| compound | symmetry | expt. | method | volume [Å³/atom] |
|---|---|---|---|---|
| TaMo3 | C2/m | - | EAM (force field) | 16.1 |
| TiVN2 | P4/mmm | - | GGA-PBEsol | 8.9 |
| TaAu5 | P4/mmm | - | PET-OMAD-S (machine-learned potential) | 17.0 |
| BaLuAgS$_3$ (barium lutetium silver sulfide) | Cmcm | - | GGA-PBEsol | 22.9 |
| intermetallic LaScAl$_2$ | P4/mmm | - | GGA-PBEsol | 22.5 |
| Be$_4$Si$_3$CN$_8$ | C2 | - | r²SCAN | 7.8 |
| Mg$_4$Cu$_2$AuGe (magnesium copper gold germanide) | C2/m | - | r²SCAN | 16.5 |
| Sc3Te2S2 | C2/m | - | PET-OMat-S (machine-learned potential) | 23.8 |
| intermetallic Mg$_7$InSn$_2$ | I4/mmm | - | r2SCAN+D3(BJ) | 23.8 |
| Hf3TiP5 | Cm | - | GGA-PBEsol | 18.3 |
| CdHg2Zn2Se5 | Imm2 | - | GGA-PBEsol | 26.0 |
| Ba$_6$ScPbO$_2$ (barium scandium lead oxide) | Fm$\bar{3}$m | - | MACE-MPA-0 (machine-learned potential) | 35.1 |
| AgBSe$_2$ | I$\bar{4}$2d | - | r²SCAN | 19.1 |
| HgZnTe$_2$ (mercury zinc telluride) | I$\bar{4}$2d | - | Stillinger-Weber (force field) | 30.9 |
| Co3B | Pnma | volume = 9.54 Å³/atom (diffraction) | GGA-PBEsol | 9.0 |
| Pb$_2$SnS$_3$ (lead tin sulfide) | Imm2 | - | PET-OMat-S (machine-learned potential) | 26.6 |
| intermetallic YPt$_2$Al | P6$_3$/mmc | - | r²SCAN | 18.6 |
| Li6SnSi2F18 | P3 | - | r2SCAN+D3(BJ) | 10.0 |
| intermetallic Ta$_3$Cr | P4/mmm | - | MACE-MPA-0 (machine-learned potential) | 16.5 |
| Cu$_2$CdGeSe$_2$S$_2$ | Fmm2 | - | MACE-MPA-0 (machine-learned potential) | 22.1 |
| CoCu3Au4In4 | P2/m | - | GGA-PBEsol | 18.4 |
| intermetallic Mn$_3$Fe$_2$Co$_2$ | R3m | - | MACE-MPA-0 (machine-learned potential) | 10.8 |
| Pb$_2$TeSe | Pmmm | - | GGA-PBEsol | 30.9 |
| Y$_4$SnSbSeS | P2/m | - | GGA-PBEsol | 25.2 |